First-principles data

With r2SCAN, we obtain for DyTaRh6 (Fm-3m) a density of 13.17 g/cm³, an energy above competing phases of 44 meV/atom and a states at Fermi level of 0.58 per eV per atom.
With HSEsol, we obtain for Cs2PbBr6 (Fm-3m, No. 225) a calculated band gap of 1.4 eV.
Calculations on RbK2FeO4 (Fmm2) with r2SCAN yield a volume of 18 Å³ per atom.
With HSE06, we obtain for Ba3Dy4O9 (R32) a density of 7.37 g/cm³ and an energy above competing phases of 18 meV/atom.
Calculations on Mg2ThBr6 (P3m1, No. 156) with r²SCAN+rVV10 yield a volume of 28 Å³ per atom.
With PBE, we obtain for LuPtAs (P63/mmc, No. 194) a magnetic moment of 0.0 μB per atom.
With r2SCAN, we obtain for NbV2Ru (Fm-3m) a density of 8.62 g/cm³, a cohesive energy of 5.77 eV/atom and a states at Fermi level of 0.50 per eV per atom.
With HSE06, we obtain for GdAlO3 perovskite (Pnma) a calculated band gap of 6.9 eV. Experimentally, GdAlO3 (Pnma) has an optical gap of 7.08 eV (host exciton energy).